Calculations on ordered YSc0.5In0.5N2 (space group R3m) (-1.5% biaxial strain parallel to (0001)) with PBEsol (remark: without LO-TO splitting) yield a top optical phonon of 603 cm⁻¹.

With r2SCAN+rVV10, we obtain for ordered Sn0.5Ge0.5O (space group P4/nmm) (+3% biaxial strain parallel to (001)) (remark: without LO-TO splitting) a top optical phonon of 526 cm⁻¹.

Calculations on ordered PdCo3Ge0.5Si3.5 (space group Pm) with PET-OMat-S (machine-learned potential) (remark: without LO-TO splitting) yield a top optical phonon of 427 cm⁻¹.

Calculations on ordered Sc0.5Al0.5N (space group P-6m2) with PET-OMAD-S (machine-learned potential) (remark: without LO-TO splitting) yield a top optical phonon of 673 cm⁻¹.

Calculations on D03 triiron aluminide with PBE (remark: without LO-TO splitting) yield a top optical phonon of 351 cm⁻¹.

Calculations on rock-salt BaSe (space group Fm-3m) (+2.4% biaxial strain in the (001) plane) with MACE-MPA-0 (machine-learned potential) (remark: without LO-TO splitting) yield a top optical phonon of 113 cm⁻¹. Experimentally, unstrained BaSe (Fm-3m) has a highest zone-centre phonon of 100 cm⁻¹ (infrared reflection TO mode).

With PET-OMat-S (machine-learned potential), we obtain for the Ru-Rh-Co compound RuRhCo2 (space group C2/m) (remark: without LO-TO splitting) a top optical phonon of 240 cm⁻¹.

Calculations on lanthanum orthoarsenate (LaAsO4) (space group I41/amd) (under 16 GPa pressure) with r2SCAN (remark: without LO-TO splitting) yield a top optical phonon of 946 cm⁻¹.

Calculations on MgI2 (space group R-3m) with PET-OMat-S+D3(BJ) (machine-learned potential) (remark: without LO-TO splitting) yield a top optical phonon of 268 cm⁻¹.

With PBE, we obtain for TiSiC2 (space group R3m) (remark: without LO-TO splitting) a top optical phonon of 739 cm⁻¹.

Calculations on ordered Sn0.375Si0.625 (space group P-43m) with PBE (remark: without LO-TO splitting) yield a top optical phonon of 413 cm⁻¹.

With PET-OMat-S+D3(BJ) (machine-learned potential), we obtain for MgSiN2 (space group R3m) (remark: without LO-TO splitting) a top optical phonon of 1040 cm⁻¹. Experimentally, MgSiN2 (wurtzite-derived orthorhombic, Pna21) has a highest zone-centre phonon of 1026 cm⁻¹ (powder, Raman).

Calculations on the indium strontium hydride InSrH3 (space group Pm-3m) (using the LiSrH3 cell parameters) with PBEsol (remark: without LO-TO splitting) yield a top optical phonon of 1430 cm⁻¹.

Calculations on a sheet of WTe2 with PBE (remark: without LO-TO splitting) yield a top optical phonon of 230 cm⁻¹.

With PBEsol, we obtain for fluorite-type CoSi2 (space group Fm-3m) (+0.8% biaxial strain in the (001) plane) (remark: without LO-TO splitting) a top optical phonon of 349 cm⁻¹.

With PBEsol, we obtain for the potassium copper antimonide K5CuSb2 (space group R-3m) (-2.4% biaxial strain parallel to (0001)) (remark: without LO-TO splitting) a top optical phonon of 245 cm⁻¹.

Calculations on the Rh-Cu compound RhCu3 (space group Cmmm) with PBE (remark: without LO-TO splitting) yield a top optical phonon of 254 cm⁻¹.

With PBE+D3(BJ), we obtain for ordered AlTe0.5Se0.25S0.25 (space group P3m1) (using the Ga4Te2SeS cell parameters) (remark: without LO-TO splitting) a top optical phonon of 457 cm⁻¹.

With PET-OMat-S (machine-learned potential), we obtain for ordered PbZnS1.5Se0.5 (space group P3m1) (remark: without LO-TO splitting) a top optical phonon of 293 cm⁻¹.

Calculations on ThCr2Si2-type LaPd2As2 (-1% biaxial strain parallel to (001)) with PET-OMAD-S (machine-learned potential) (remark: without LO-TO splitting) yield a top optical phonon of 231 cm⁻¹.

With PBEsol, we obtain for SiCO4 (space group P21) (remark: without LO-TO splitting) a top optical phonon of 1223 cm⁻¹.

With PET-OMat-S+D3(BJ) (machine-learned potential), we obtain for scandium trichloride (ScCl3) (space group R-3) (+4.5% biaxial strain parallel to (0001), zero out-of-plane strain) (remark: without LO-TO splitting) a top optical phonon of 326 cm⁻¹.

With SevenNet-0 (machine-learned potential), we obtain for fct iron platinum (-0.8% biaxial strain parallel to (001)) (remark: without LO-TO splitting) a top optical phonon of 137 cm⁻¹.

Calculations on the zinc tin hydride ZnSnH6 (space group Imma) with PET-OMat-S (machine-learned potential) (remark: without LO-TO splitting) yield a top optical phonon of 1581 cm⁻¹.

With PBE, we obtain for Bi2O2Se (space group I4/mmm) (+0.75% uniaxial strain along [001]) (remark: without LO-TO splitting) a top optical phonon of 417 cm⁻¹.

With LDA, we obtain for zinc-blende GaP (space group F-43m) (+1% biaxial strain in the (110) plane) (remark: without LO-TO splitting) a top optical phonon of 364 cm⁻¹. Measurements on unstrained GaP (F-43m) find a highest zone-centre phonon of 364.2 cm⁻¹ (far-infrared ellipsometry).

With r2SCAN+D3(BJ), we obtain for the yttrium protactinium oxide YPaO4 (space group I41/amd) (remark: without LO-TO splitting) a top optical phonon of 669 cm⁻¹.

Calculations on diantimony trisulfide (Sb2S3) (space group R-3m) (+1.5% biaxial strain parallel to (0001)) with PBE+D3(BJ) (remark: without LO-TO splitting) yield a top optical phonon of 278 cm⁻¹.

Calculations on the lead zinc iodide PbZn2I6 (space group R3m) with MACE-MPA-0+D3(BJ) (machine-learned potential) (remark: without LO-TO splitting) yield a top optical phonon of 152 cm⁻¹.

Calculations on 4H-carborundum (+2% uniaxial deformation along [11-20], cell otherwise fixed) with MACE-MPA-0 (machine-learned potential) (remark: without LO-TO splitting) yield a top optical phonon of 866 cm⁻¹. As measured, unstrained SiC (3-layer polytype, F-43m) has a highest zone-centre phonon of 795 cm⁻¹ (Raman).

With CHGNet 0.3.0+D3(BJ) (machine-learned potential), we obtain for antiperovskite Ca3SnO (space group Pm-3m) (+1.5% axial strain in the [001] direction) (remark: without LO-TO splitting) a top optical phonon of 203 cm⁻¹.

Calculations on the tin zirconium oxide SnZrO3 (space group P4mm) with SevenNet-l3i5 (machine-learned potential) (remark: without LO-TO splitting) yield a top optical phonon of 575 cm⁻¹.